Calculated properties

crystal & symmetry & method & V/N [Å3/atom] & lab value \\
\hline
Gd$_3$TaO$_7$ & Cmcm & DFT-r2SCAN & 13.5 & - \\
Zn$_2$TeSe & R3m & r2SCAN+rVV10 & 25.2 & - \\
monazite-type TbPO$_4$ & - & DFT-r2SCAN & 11.4 & TbPO4 (I41/amd): volume 12.18 Å³/atom (diffraction) \\
SrMg$_2$Ga$_2$N$_4$ & C2/m & DFT-r2SCAN & 12.9 & - \\